Computed values

According to EAM (force field), Al (space group Fm-3m) has a volume of 16.6 Å³ per atom. Experimentally, it has a volume of 16.41 Å³/atom (diffraction). At the DFT-r2SCAN level, Bi substituting for Te in Cd4Se3Te (space group P4/mmm) (1 in 4) shows a density of states within about 0.4 eV of the Fermi level of 0.241 states/eV per atom. According to PET-OMat-S (machine-learned potential), the (010) surface of TaNbAl6 (space group C2/m) (3.9 Å film) has a surface energy of 1.84 J/m². At the DFT-PBEsol level, Cs2PO3F (space group Pnma) shows a formation energy of -2.48 eV per atom. According to DFT-PBEsol, a neutral vacancy on the C sublattice (V_C) (next to 6 Mo) in WMo2C3 (space group P-6m2) (relative to the pure elements, supercell of 24 atoms) has a formation energy of 2.62 eV. According to DFT (LDA), Al12As9SbP2 (space group Pm) (remark: doubtful) has a mean electron effective mass of 0.32 electron masses. At the WC level, Sr2Pb2ZrSnTi2O12 (space group I4mm) (remark: doubtful: it includes the strain energy of another functional's geometry) shows an energy of mixing from SrPbZrTiO6 and SrPbSnTiO6 in the P4mm structure of -5.450 meV/atom. According to DFT (LDA), a 2D slab of BiSbTe3 (space group P2/m) (1-layer-thick film) has an electron affinity of 4.52 eV. At the AM05 level, LuZrAu4 (space group C2/m) shows a density of states at the Fermi level of 0.244 states/eV per atom. At the AM05 level, a neutral vacancy on the Li sublattice (V_Li) (site 1 of 2) in ordered LiTa0.5Nb0.5O3 (space group R3) (relative to the pure elements, supercell of 40 atoms) (remark: doubtful: it includes the strain energy of another functional's geometry) shows a formation energy of 5.61 eV. According to SevenNet-0 (machine-learned potential), a neutral vacancy on the Si sublattice (V_Si) in 2H-SiC (+1.5% biaxial (0001) strain, 36-atom supercell, C-rich conditions) has a formation energy of 7.05 eV. At the HSEsol level, the LuCuNI (11-20) surface (space group P3m1) (3.7 Å thick) shows an ionization potential of 5.00 eV. According to DFT-PBE, Sc substituting for Ti (Sc_Ti) (site 1 of 4) in Zr3Ti4PdSi8 (space group Pm) (dopant: Sc, 25%) has a lattice constant a of 8.549 Å, a lattice constant b of 3.712 Å, a lattice constant c of 8.659 Å, a mean distance from the doped site to its 7 nearest neighbours of 2.751 Å and a change in volume per atom of 2.179 %. According to DFT-PBEsol, a neutral vacancy on the C sublattice (V_C) in Hf2Zr2CN3 (space group R-3m) (relative to the pure elements, supercell of 32 atoms) (remark: doubtful) has a formation energy of 2.09 eV. At the rVV10 level, a 2D slab of ordered GaTe0.5Se0.5 (space group R3m) (3-layer stack) shows a cleavage energy of 0.35 J/m². At the r2SCAN+D3(BJ) level, a 2D slab of ordered In0.25Ga0.75Se (space group P21/m) (1-layer-thick film) shows a calculated smallest direct gap of 2.372 eV. According to DFT-PBEsol, the (100) surface of DyMn2Si2 (space group I4/mmm) (3.9 Å film) has a net magnetic moment of 2.06 μB per atom. At the MACE-MPA-0 (machine-learned potential) level, SiO2 (space group R32) shows a volume of 16.4 Å³ per atom. When SiO2 (P3121) is measured, the volume is 12.58 Å³/atom (diffraction). At the DFT-r2SCAN level, Cs4Bi3Cl3 (space group Cm) (remark: doubtful) shows a density of states within about 0.4 eV of the Fermi level of 0.552 states/eV per atom. According to DFT-PBEsol, Ca2Ni6P5 (space group I4/mmm) has a density of states within about 0.4 eV of the Fermi level of 0.548 states/eV per atom. According to GFN1-xTB (tight binding), Si4Ge3C (space group P-43m) has a longitudinal speed of sound in a polycrystal of 6.648 km/s, a transverse speed of sound in a polycrystal of 3.560 km/s and an elastic Debye temperature of 439.9 K. At the PBE+D4 level, a sheet of beta-GaSe (space group P63/mmc) (2 layers) shows a calculated band gap of 1.53 eV. In experiments on GaSe (P63/mmc), the band gap is 2.3 eV (film, 3 layers, 77 K, scanning tunnelling spectroscopy). At the DFT-PBEsol level, the Pb3CdS4 (11-20) surface (space group R-3m) (4.1 Å thick) shows a calculated smallest direct gap of 2.071 eV. At the r2SCAN+D4 level, neutral antisite Te on the In sublattice (Te_In) in AgInTe2 (space group I-42d) (cell size N_atoms = 32) (remark: doubtful) shows a net spin moment of the cell of 0.252 μB and a largest spin moment on one atom of 0.083 μB.